Simulation summary

CrPd12 [Im-3] by r²SCAN-L (remark: not the ground state) => magnetization M 0.1 μB per atom
Au2Ni2TeO6 [C2/m], using the Ag2Ni2TeO6 cell parameters by r²SCAN => magnetization M 0.4 μB per atom
MoAg2 [Immm] by PBEsol (remark: doubtful) => magnetization M 0.3 μB per atom
LuCo [Pm-3m] by SCAN => magnetization M 0.3 μB per atom
Cu2Cr3TaS8 [R-3m] by HSE06 (remark: not the ground state) => magnetization M 0.6 μB per atom
SrRuTeO6 [P312] by r²SCAN0 => magnetization M 0.2 μB per atom
barium cobalt niobate [P-3m1], shear strain of +6.75% between the [0001] and [11-20] directions by r²SCAN => magnetization M 0.2 μB per atom [experiment: unstrained Ba3CoNb2O9 (P-3m1): saturation moment per atom = 0.14 μB (powder, in a saturating field, 0.64 K, high-field VSM)]
ZrVS2Se2 [P-6m2] by LDA => magnetization M 0.1 μB per atom
CdNi5 [P-62m] by PBEsol+SOC => magnetization M 0.4 μB per atom
Ba3SrNi2P2O12 [P-4m2] by r²SCAN+rVV10 => magnetization M 0.3 μB per atom
IrPtCo6Si4 [Pm] by mBEEF => magnetization M 0.3 μB per atom
Fe2Co2Si [R-3m], using the Fe2Co2Al cell parameters by PBEsol => magnetization M 1.4 μB per atom
CuP2MoSe6 [C2/m] by rev-vdW-DF2 => magnetization M 0.0 μB per atom
VCrIr6 [P4/mmm] by LDA => magnetization M 0.2 μB per atom
IrNiAg3Ru2 [Cm] by HSE06 => magnetization M 0.6 μB per atom
MnFe3PtNi3 [Imm2], -0.5% equibiaxial strain in (001) by PBEsol => magnetization M 1.5 μB per atom
NpSi3 [P4/mmm] by LDA => magnetization M 0.0 μB per atom
IrCo3 [C2/m] by vdW-DF-C09 => magnetization M 1.0 μB per atom
MgMnTeO6 [P312] by HSE06 (remark: not the ground state) => magnetization M 0.3 μB per atom
V2Nb2S5Se3 [Pm], FM spin arrangement by HSE06+D3(BJ) => magnetization M 0.3 μB per atom
MnTiVS4 [Cm] by HSE06 => magnetization M 0.4 μB per atom
Mo2ZrVSe8 [Pmm2] by HSE06+D3(BJ) => magnetization M 0.1 μB per atom
SnMn2F6 [P-31m] by HSE06 => magnetization M 1.1 μB per atom
NbCo8 [I4/mmm], using the NbRu8 cell parameters by r²SCAN => magnetization M 1.6 μB per atom